First-principles data

When Cu3SbS4 (I-42m) is measured, the volume is 19.55 Å³/atom (diffraction). At the SevenNet-l3i5 (machine-learned potential) level, famatinite Cu3SbS4 shows a V/N of 20 Å^3/atom.